Calculated properties

When cubic perovskite BaO₃Zr is calculated with PET-MAD-S 1.6 (machine-learned potential) (remark: without LO-TO splitting), the top optical phonon is 485 cm-1. In experiments on it, the highest zone-centre phonon is 516 cm⁻¹ (cubic perovskite, single crystal, infrared reflectivity with Kramers-Kronig analysis).

We ran GFN1-xTB (tight binding) on monoclinic Co₃RuSi₈ (#12) (remark: without LO-TO splitting) and found that its top optical phonon is 416 cm-1.

When low quartz (O₂Si) (-1% equibiaxial strain in (0001)) is calculated with PET-OMAD-S+D3(BJ) (machine-learned potential) (remark: without LO-TO splitting), the top optical phonon is 1117 cm-1. When unstrained O2Si (P3221) is measured, the highest zone-centre phonon is 1157 cm⁻¹ (1.5 K, infrared reflectivity fit).

We ran DFT (PBEsol) on trigonal CGe₃ (#156) (remark: without LO-TO splitting) and found that its top optical phonon is 659 cm-1.

When tetragonal GeHf₃O₈ (#111) (at the lattice parameters of Hf₃ZrO₈) is calculated with DFT (r2SCAN) (remark: without LO-TO splitting), the top optical phonon is 726 cm-1.

We ran DFT (PBEsol) on antifluorite Mg₂Sn (pressure: 1 GPa) (remark: without LO-TO splitting) and found that its top optical phonon is 240 cm-1. In the lab, Mg2Sn (antifluorite, Fm-3m) at ambient pressure shows a highest zone-centre phonon of 221 cm⁻¹ (ceramic, 300 K, Raman spectroscopy).

When monoclinic Nb₃Se₈Ti (#12) is calculated with SevenNet-l3i5 (machine-learned potential) (remark: without LO-TO splitting), the top optical phonon is 260 cm-1.

When monoclinic Si₄Ti₃V (#6) is calculated with PET-MAD-S 1.6 (machine-learned potential) (remark: without LO-TO splitting), the top optical phonon is 465 cm-1.